DFT results

With r²SCAN, we obtain for HfTiCN (space group Pm, no. 6) (+1.6% [001] uniaxial strain) a unit-cell parameter a of 6.313 Å, a b-axis lattice constant of 4.407 Å, a c-axis lattice parameter of 7.154 Å, a crystallographic density D_x of 9.429 g/cm^3, an average nearest-neighbour interatomic distance of 2.185 Å and a min. Hf–1NN distance of 2.204 Å.

With WC, we obtain for Ti2NbZrSi4 (space group Pmm2, no. 25) (P = 10 GPa) a D(E) averaged from about 0.2 eV below to about 0.2 eV above E_F of 0.516 states/eV per atom.

Calculations on CoSe2 (space group Pa-3, no. 205) (at the lattice parameters of CoTe2) with LDA yield a net magnetization of 0.31 Bohr magnetons per atom.

Calculations on InAl2SbAs2 (space group Imm2) with PET-OMAD-S (machine-learned potential) yield a bulk elastic modulus of 56 GPa.

With MACE-MPA-0+D3(BJ) (machine-learned potential), we obtain for ordered LiTa0.5Nb0.5O3 (space group Pmm2, no. 25) a formation enthalpy of -2.70 eV per atom.

Calculations on ordered CuAl0.5Ga0.5O2 (space group P-3m1, no. 164) with MACE-MPA-0 (machine-learned potential) yield a bulk elastic modulus of 151 GPa.

Calculations on Tl3AsS3 (space group R3m, no. 160) with GGA-PBEsol (remark: doubtful) yield an ε(0) of 25.6.

Calculations on VFeN2 (space group P-4m2) with r²SCAN yield a D(E) averaged from about 0.2 eV below to about 0.2 eV above E_F of 0.691 states/eV per atom, a Fermi-surface average of v_F of 2.396 10⁵ m/s, a near-E_F spin polarization of -35.74 % and a maximum local spin moment of 2.578 μ_B.

With GGA-PBEsol, we obtain for Sc3SnGe (space group Pm-3m) (remark: without LO-TO splitting) an ω_max(Γ) of 402 cm⁻¹.

Calculations on orthorhombic PdSi with r²SCAN yield a D(E) averaged from about 0.2 eV below to about 0.2 eV above E_F of 0.258 states/eV per atom.

With PBE+D3(BJ), we obtain for TiCl4 (space group P2/c, no. 13) (remark: doubtful) an orientationally averaged effective hole mass (harmonic average) of 1.322 m_e.

With GGA-PBEsol, we obtain for a sheet of ZrSnS4 a formation enthalpy of -0.93 eV per atom.

With LDA, we obtain for Zr2S3Se (space group P3m1) a calculated minimum direct band gap of 0.942 eV.

Calculations on ordered Zr0.5Ti0.5Ge0.5Si1.5 (space group C2, no. 5) with PET-MAD-S 1.6 (machine-learned potential) yield a volume of 15.8 Å³/atom.

With HSE, we obtain for a sheet of GeBi2Te4 a calculated minimum direct band gap of 1.544 eV.

Experiment gives Sb2SeTe2 (R-3m) a highest zone-centre phonon of 168 cm⁻¹ (rhombohedral tetradymite-type, 300 K, polarised micro-Raman). Calculations on tetradymite-type Sb2SeTe2 (space group R-3m, no. 166) with vdW-DF-C09 (remark: without LO-TO splitting) yield an ω_max(Γ) of 183 cm⁻¹.

With GGA-PBE, we obtain for BaPbOS (space group R3m) (+1% uniaxial strain along [0001]) (remark: doubtful) an orientationally averaged effective hole mass (harmonic average) of 1.021 m_e.

With SevenNet-0 (machine-learned potential), we obtain for PbInCo4Fe2 (space group R-3m, no. 166) a formation enthalpy of 0.18 eV per atom.

With HSE03, we obtain for a sheet of MnSb2F12 a maximum local spin moment of 4.287 μ_B.

Calculations on Co5Ni4Mn (space group P3m1, no. 156) (+1.5% [1-100] uniaxial strain) with PET-OMat-S (machine-learned potential) yield an energy difference ΔE with respect to the unstrained lattice of 1.865 meV/atom and a uniaxial stress (tension positive) of 3.676 GPa.

Calculations on SrPdZnGe2 (space group I-4m2) (+1.5% uniaxial strain along [100]) with GGA-PBE yield a volume of 20.6 Å³/atom.

Calculations on ordered Sr0.5Ca0.5TiO3 (space group P4/mmm, no. 123) with TPSS (remark: doubtful: it includes the strain energy of another functional's geometry) yield a formation enthalpy of -3.20 eV per atom.

Calculations on PbAg2O2 (space group C2/c, no. 15) with GGA-PBE yield a calculated band-gap energy of 1.35 eV.

As measured, MgTe (phase not stated) has a band gap of 3.49 eV. Calculations on MgTe (space group P63mc) with GGA-PBE yield a calculated band-gap energy of 2.34 eV.